NH4At (Imm2), +2% biaxial strain in the (001) plane by DFT (PBEsol) => cell volume per atom 17.2 Å³/atom
tetragonal manganese iron zinc nitride MnFe2ZnN (P4/mmm, tetragonal) by DFT (PBEsol) => cell volume per atom 10.2 Å³/atom
monoclinic WSTe (Cm, monoclinic) by r²SCAN+rVV10 => cell volume per atom 21.7 Å³/atom
tetragonal intermetallic CuNiZn2 (P4/mmm, tetragonal) by HSE06 hybrid DFT => cell volume per atom 12.5 Å³/atom
cubic intermetallic TaMn4Ru (F-43m, cubic) by DFT (PBEsol) => cell volume per atom 12.0 Å³/atom
tetragonal CaPb4Se4S (I4/m, tetragonal) by PET-OMat-S (machine-learned potential) => cell volume per atom 28.8 Å³/atom
rhombohedral strontium lead selenide SrPbSe2 (R-3m, rhombohedral) by optB88-vdW => cell volume per atom 30.9 Å³/atom
rhombohedral elemental phosphorus (P) (R-3m, rhombohedral), pressurized to 2 GPa by DFT-LDA => cell volume per atom 19.6 Å³/atom; vs lab value: P (Cmce) at ambient pressure: volume = 19.03 Å³/atom (293 K, diffraction)
tetragonal intermetallic W5Ru3 (P4/mmm, tetragonal) by MACE-MPA-0 (machine-learned potential) => cell volume per atom 15.1 Å³/atom
orthorhombic YHS2 (Pmn21, orthorhombic) by MACE-MPA-0+D3(BJ) (machine-learned potential) => cell volume per atom 20.8 Å³/atom
CaEu3Sn8 (P-3m1) by DFT (PBEsol) => cell volume per atom 29.4 Å³/atom
V6Mo3W (Amm2) by HSEsol => cell volume per atom 13.6 Å³/atom
monoclinic HSbS2 (C2/m, monoclinic) by HSE06+D3(BJ) => cell volume per atom 19.6 Å³/atom
rhombohedral tantalum manganese sulfide Ta3MnS8 (R-3m, rhombohedral) by r²SCAN+rVV10 => cell volume per atom 20.2 Å³/atom
tetragonal BeAg2GeS4 (I-42m, tetragonal) by PET-OMAD-S (machine-learned potential) => cell volume per atom 19.2 Å³/atom
ZrWVN2 (Cc) by SG4 => cell volume per atom 11.5 Å³/atom
CuO (P42/mmc) by vdW-DF3-opt2 => cell volume per atom 10.9 Å³/atom; vs lab value: CuO (C2/c): volume = 10.11 Å³/atom (diffraction)
orthorhombic intermetallic Mo3Ag (Immm, orthorhombic) by optB88-vdW => cell volume per atom 16.3 Å³/atom
orthorhombic Cd3ZnTe3S (Pmm2, orthorhombic) by Stillinger-Weber (force field) => cell volume per atom 30.0 Å³/atom
BaSr3SbBr5 (Imm2) by BEEF-vdW => cell volume per atom 39.4 Å³/atom
SC16 gallium monoarsenide, +2.25% (111) biaxial strain by r2SCAN meta-GGA => cell volume per atom 21.8 Å³/atom; vs lab value: unstrained GaAs (F-43m): volume = 22.59 Å³/atom (diffraction)
orthorhombic La2OTe2 (Ibam, orthorhombic) by DFT (PBEsol) => cell volume per atom 27.2 Å³/atom
hexagonal intermetallic VMo3Ru4 (P-6m2, hexagonal) by DFT (PBEsol) => cell volume per atom 14.1 Å³/atom
orthorhombic lithium tantalum niobium oxide Li2TaNbO6 (Amm2, orthorhombic) by vdW-DF2 => cell volume per atom 14.8 Å³/atom